formula	symmetry	case	lab value	theory	remark	result
Y5InN6	P2/m	-	-	HSE06	-	volume per atom 14.2 Å³/atom
TaRhNi4	F-43m	-	-	r2SCAN+rVV10	-	heat of formation -0.29 eV atom⁻¹
LiZrSe2	P-3m1	under uniaxial strain of +1.5% in the [0001] direction	-	r2SCAN	-	volume per atom 20.4 Å³/atom
CsO4Br	I41/amd	-	-	r2SCAN+D3(BJ)	-	calculated electronic band gap 3.96 eV
CuSn2	Fm-3m	-	-	RPA@r2SCAN	-	heat of formation 0.04 eV atom⁻¹
Rb2CaF4	I4/mmm	-	-	PBE0	without LO-TO splitting	ω_max(Γ) 414 1/cm
Sr3CaS4	Pm-3m	-	-	SevenNet-l3i5+D3(BJ) (machine-learned potential)	-	volume per atom 25.9 Å³/atom
W3Mo3Rh2	P-4m2	-	-	r2SCAN	-	mass per unit volume 14.23 g/cm3; mean nearest-neighbour (NN) spacing 2.779 Å; lattice constant a 3.944 Å; unit-cell edge length c 7.840 Å; mean Rh-site bond distance (CN = 12) 2.783 Å
Sc2FeRuIn2	Amm2	under uniaxial strain of +3.6% in the [100] direction	-	optB86b-vdW	-	elastic strain energy 10.62 meV/atom; uniaxial tensile stress (negative in compression) 5.442 GPa
SrCP2	R-3m	-	-	PET-OMAD-S (machine-learned potential)	-	second-order elastic constant C11 30.25 GPa; second-order elastic constant C12 24.81 GPa; second-order elastic constant C13 24.73 GPa; second-order elastic constant C33 42.36 GPa; second-order elastic constant C44 -2.16 GPa
B2 NiMn	-	under uniaxial strain of +4.5% in the [001] direction	unstrained NiMn (Pm-3m): volume = 13.23 Å³/atom (diffraction)	PBEsol	-	volume per atom 11.8 Å³/atom
Sn2Ge5Si	P3m1	-	-	PET-OMat-S (machine-learned potential)	without LO-TO splitting	ω_max(Γ) 360 1/cm
Ge4S2SeTe	Cm	at p = 0.5 GPa	-	r2SCAN	-	volume per atom 23.4 Å³/atom
Hf3ZrCN3	Pm-3m	-	-	SevenNet-l3i5 (machine-learned potential)	-	lowest zone-center optical phonon frequency (negative if imaginary) 123.9 1/cm
Ni3SnN	Pm-3m	under biaxial strain of +3% in the (111) plane	-	HSE06	-	volume per atom 11.7 Å³/atom
Sr2FeAgO6	R-3	-	-	PBEsol	-	heat of formation -1.64 eV atom⁻¹